Computed values

Q: What does SCAN give for ordered In0.5Ga0.5Sb in P3m1, trigonal?
A: The atomic volume is 31.7 Å³ per atom.

Q: What does PET-OMat-S (machine-learned potential) give for PtNi2Cu4 in R3m (+1% uniaxial strain along [0001])?
A: The atomic volume is 12.3 Å³ per atom.

Q: What does PBE+U give for HfCoLi2F8 in I-4, tetragonal?
A: The atomic volume is 10.9 Å³ per atom.

Task: estimate the SevenNet-l3i5 (machine-learned potential) result for SnHfO4 in R-3m, rhombohedral (at 20 GPa).
Answer: atomic volume 10.3 Å³ per atom

Q: What does DFT (PBEsol) give for SnGe2Te3 in P1, triclinic?
A: The atomic volume is 27.6 Å³ per atom.

Q: What does DFT (PBE) give for TaLuO4 in P21/c, monoclinic?
A: The atomic volume is 12.6 Å³ per atom.
When TaLuO4 (P2/c) is measured, the volume is 11.92 Å³/atom (diffraction).

Task: estimate the PET-OMAD-S (machine-learned potential) result for Sn2CuPt in Pnnm, orthorhombic.
Answer: atomic volume 19.2 Å³ per atom

Task: estimate the DFT (PBE) result for SnCuAg2 in Pmn21, orthorhombic (at 12 GPa).
Answer: atomic volume 16.3 Å³ per atom

Task: estimate the MACE-MPA-0 (machine-learned potential) result for NiCoFe2 in P4/mmm, tetragonal.
Answer: atomic volume 11.5 Å³ per atom

Q: What does revPBE give for simple cubic Ge in Pm-3m?
A: The atomic volume is 20.2 Å³ per atom.
When Ge (Fd-3m) is measured, the volume is 22.64 Å³/atom (298 K, diffraction).

Task: estimate the SevenNet-l3i5 (machine-learned potential) result for BiTi2LaO6 in R32, rhombohedral (+0.8% biaxial strain in the (0001) plane).
Answer: atomic volume 12.5 Å³ per atom

Task: estimate the CHGNet 0.3.0+D3(BJ) (machine-learned potential) result for Cd2SeSO8 in Amm2, orthorhombic.
Answer: atomic volume 13.8 Å³ per atom

Task: estimate the DFT (PBE) result for ordered Mg0.5Hg0.5S in P-4m2, tetragonal (-3.6% biaxial strain in the (001) plane).
Answer: atomic volume 24.3 Å³ per atom

Task: estimate the DFT (PBEsol) result for CuAu-type BiLi (+1.6% uniaxial strain along [100]) (remark: doubtful: the k-mesh, or the interpolation on it, may be too coarse).
Answer: atomic volume 23.0 Å³ per atom

Task: estimate the DFT (PBEsol) result for Zn2PdPt in Pmmm, orthorhombic (-1% biaxial strain in the (001) plane).
Answer: atomic volume 13.7 Å³ per atom

Task: estimate the MACE-MPA-0 (machine-learned potential) result for ordered Zr0.5Ti0.5Si in Pmm2, orthorhombic (at 10 GPa) (remark: doubtful: it relaxed to a cell whose proportions differ from the given one's by over 8%).
Answer: atomic volume 14.8 Å³ per atom

Task: estimate the rev-vdW-DF2 result for FeCl2 in C2/m, monoclinic (remark: not the ground state).
Answer: atomic volume 20.7 Å³ per atom
In the lab, FeCl2 (R-3m) shows a volume of 21.91 Å³/atom (diffraction).

Task: estimate the DFT (PBEsol) result for SnSi3CGe3 in Amm2, orthorhombic (-1% uniaxial strain along [010]).
Answer: atomic volume 18.3 Å³ per atom

Q: What does PET-OMAD-S+D3(BJ) (machine-learned potential) give for ordered MoSe0.5Te1.5 in P3m1, trigonal (-2.25% biaxial strain in the (0001) plane)?
A: The atomic volume is 21.1 Å³ per atom.

Task: estimate the MACE-MPA-0 (machine-learned potential) result for HfGeSiSe6 in P2, monoclinic.
Answer: atomic volume 38.8 Å³ per atom

Q: What does SCAN give for InCuO2 in P4mm, tetragonal?
A: The atomic volume is 12.3 Å³ per atom.
As measured, InCuO2 (R-3m) has a volume of 13.60 Å³/atom (diffraction).

Task: estimate the PBE+D3(BJ) result for Sn2Zr2S7Se in P3m1, trigonal (at 1 GPa).
Answer: atomic volume 22.0 Å³ per atom

Q: What does SevenNet-l3i5 (machine-learned potential) give for PbWSi2O8 in Pmmm, orthorhombic?
A: The atomic volume is 10.9 Å³ per atom.

Q: What does SevenNet-0 (machine-learned potential) give for NiAgCu2 in P2 (+3% biaxial strain in the (001) plane)?
A: The atomic volume is 13.6 Å³ per atom.